Simulation summary

At the PET-OMAD-S (machine-learned potential) level, Na2Au2TeSe [Amm2] (remark: doubtful) shows a mean atomic volume of 24.4 A^3/atom.

At the PET-OMat-S (machine-learned potential) level, Ga<sub>4</sub>Pt<sub>4</sub>YLa [P4mm, tetragonal] (under biaxial strain of +1% in the (001) plane) shows a mean atomic volume of 19.4 A^3/atom.

At the PET-OMat-S (machine-learned potential) level, CoPt2Ni [P3m1] (+1.5% biaxial strain in the (0001) plane) shows a mean atomic volume of 13.8 A^3/atom.

At the GGA-PBEsol level, ordered PbS<sub>0.5</sub>Se<sub>0.5</sub> [R-3m, rhombohedral] (under biaxial strain of +1.5% in the (0001) plane) shows a mean atomic volume of 27.4 A^3/atom.

At the SevenNet-0 (machine-learned potential) level, SnPbO<sub>3</sub> [Amm2, orthorhombic] shows a mean atomic volume of 14.3 A^3/atom. In experiments on SnPbO3 (Fd-3m), the volume is 15.39 Å³/atom (diffraction).

According to GGA-PBE, simple cubic Sb has a mean atomic volume of 29.9 A^3/atom. Experiment gives Sb (Pm-3m) a volume of 31.55 Å³/atom (diffraction).

According to r2SCAN meta-GGA, Fe2P-type FeMnP has a mean atomic volume of 11.5 A^3/atom.

According to GGA-PBE, NaCuH2Se2 [Pccm] has a mean atomic volume of 20.4 A^3/atom.